Simulation summary

Mo4S2Se3Te3 (P3m1, trigonal) was studied in PBE+D3(BJ), where its formation energy equals -0.57 eV/atom.
Within r²SCAN, InB5N6 (Cm, monoclinic) is found to have a mean distance from the B site to its 4 nearest neighbours of 1.682 Å.
MgSn2O3 (P21/m, monoclinic) (+1.2% strain applied along the [010] axis) was studied in PBE+D3(BJ), where its energy relative to the unstrained cell equals 0.345 meV/atom and its uniaxial stress, positive in tension equals 0.589 GPa.
Ir2Ni2SiGe3 (Pm, monoclinic) ((001) in-plane biaxial strain of +2%) was studied in PET-OMAD-S (machine-learned potential), where its energy relative to the unstrained cell equals 8.184 meV/atom and its mean in-plane stress, positive in tension equals 4.576 GPa.
Within MACE-MPA-0 (machine-learned potential), AuCu3Sn4 (P2/m, monoclinic) is found to have a volume of 20.6 Å³/atom.
BaSrO2 (R-3m, rhombohedral) ((0001) in-plane biaxial strain of -4.5%) was studied in r²SCAN, where its static dielectric constant equals 25.2.
Experimentally, Ge (P63/mmc) has a = 3.986, c = 6.577 Å (nanostructure, synchrotron X-ray diffraction). Experimentally, Ge (cubic, Fd-3m) has a density of 5.323 g/cm³ (298 K). Within PBEsol, lonsdaleite Ge is found to have a lattice constant a of 3.997 Å, a lattice constant c of 6.589 Å, a density of 5.292 g/cm³, a mean distance to the nearest neighbour of 2.452 Å, a shortest distance from Ge to its first shell of neighbours of 2.452 Å and a longest distance from Ge to its first shell of neighbours of 2.466 Å.
In experiments on GaSe (P63/mmc), the band gap is 2.0 eV. Within GW (G0W0@PBE), beta-GaSe (P63/mmc, hexagonal) is found to have a calculated band gap of 1.67 eV.
Experiment gives unstrained InP (cubic, F-43m) a band gap of 1.34 eV (293 K). Within GW (G0W0@PBE), ZB InP ((001) in-plane biaxial strain of +1%) is found to have a calculated band gap of 0.90 eV.
Within PBE0@PBE, WMo3Te8 (Pmm2) (-2% biaxial strain in the (010) plane) is found to have a calculated smallest direct gap of 1.909 eV.
Within r²SCAN, Mg3SSeTe (P3m1, trigonal) is found to have a shear modulus (Hill average) of 16.52 GPa, a Young's modulus (Hill average) of 44.34 GPa, an elastic constant C11 of 70.75 GPa, an elastic constant C12 of 37.34 GPa and an elastic constant C13 of 31.02 GPa.
Within r²SCAN, Co2TeO6 (P42/mnm, tetragonal) is found to have a net magnetic moment of 0.00 μB/atom.
Within LDA, Ga6PAs3Sb2 (Cm, monoclinic) (same cell size and shape as In6PAs3Sb2) is found to have a density of states within about 0.4 eV of the Fermi level of 0.425 states/eV per atom.
Experiment gives CO2 (dry ice, Pa-3) a density of 1560 kg/m³, or 1.56 g/cm³. Within PBEsol, CO2 (C2/c, monoclinic) is found to have a density of 3.158 g/cm³, a mean distance to the nearest neighbour of 1.373 Å, a lattice constant a of 7.159 Å, a lattice constant b of 3.890 Å, a lattice constant c of 7.263 Å and a β of the conventional cell of 113.8 °.
CaBaZr2O6 (P4mm) was studied in LDA, where its formation energy equals -3.72 eV/atom.
TaV2CN2 (P3m1) was studied in PBE, where its density equals 9.226 g/cm³, its mean distance to the nearest neighbour equals 2.113 Å, its lattice constant a equals 2.862 Å, its lattice constant c equals 8.192 Å and its mean distance from the V site to its 6 nearest neighbours equals 2.105 Å.